Ir2LaTaTi in #119 | r2SCAN | volume: 21 Å³/atom
Ba4Bi3MgO12 in #229 | r2SCAN | volume: 15 Å³/atom
Ir5Ti2V in #55 | r2SCAN | volume: 14 Å³/atom
Ca2Eu2OP2 in #139 | r2SCAN | volume: 23 Å³/atom
FeB4 in P63/mmc | r2SCAN | volume: 7 Å³/atom; vs measured: FeB4 (Pnnm): volume = 7.28 Å³/atom (diffraction)
Ba2CeZrS6 in P21/c | r²SCAN+rVV10 | volume: 27 Å³/atom
LaPdRhY in #216 | r2SCAN | volume: 22 Å³/atom
CrNa3Sc3Se8 in #166 | r2SCAN | volume: 24 Å³/atom
Ir2SrTiZr in #119 | r2SCAN | volume: 22 Å³/atom
Co2Ga3RuZr3 in #189 | r2SCAN | volume: 16 Å³/atom
AgHf4Ir in #123 | r2SCAN | volume: 20 Å³/atom
IrLa2Rh3 in #166 | r2SCAN | volume: 19 Å³/atom
Cl6Fr2LaNa in #225 | r²SCAN+rVV10 | volume: 33 Å³/atom
AlCo2Sc3 in #123 | r2SCAN | volume: 17 Å³/atom
GeIn2Sr in #123 | r2SCAN | volume: 26 Å³/atom
C16H10F4I2N6O2 in #2 | r²SCAN+rVV10 | volume: 11 Å³/atom; vs measured: volume = 12.45 Å³/atom (293 K, diffraction)
AlCoPdZr in #216 | r2SCAN | volume: 16 Å³/atom
C2HfTa2 in #71 | r2SCAN | volume: 14 Å³/atom
CaMg4Cu in Pmma | r2SCAN | volume: 23 Å³/atom
BiCuO6Te in #102 | r²SCAN+U | volume: 12 Å³/atom
Cl8H2KOs in #2 | r²SCAN+rVV10 | volume: 23 Å³/atom
C11H13N3O3 in #2 | r²SCAN+rVV10 | volume: 9 Å³/atom
CsAu2AsS4 in I222 | r²SCAN+rVV10 | volume: 28 Å³/atom
AgHg3O6Sb in #167 | r2SCAN | volume: 15 Å³/atom; vs measured: volume = 15.32 Å³/atom (293 K, diffraction)
FeHf2Mn3 in #166 | r2SCAN | volume: 15 Å³/atom
As2AuNi in #164 | r2SCAN | volume: 17 Å³/atom
YPdAl2 in Cmcm | r2SCAN | volume: 19 Å³/atom
LaGe2 in Cmmm | r2SCAN | volume: 24 Å³/atom
BeBr4CsTl in #11 | r²SCAN+rVV10 | volume: 32 Å³/atom
H6RuU in #166 | r2SCAN | volume: 8 Å³/atom
Li3Np3S8U in #166 | r2SCAN | volume: 23 Å³/atom
C12H22B12Cl12N4 in P-1 | r²SCAN+rVV10 | volume: 13 Å³/atom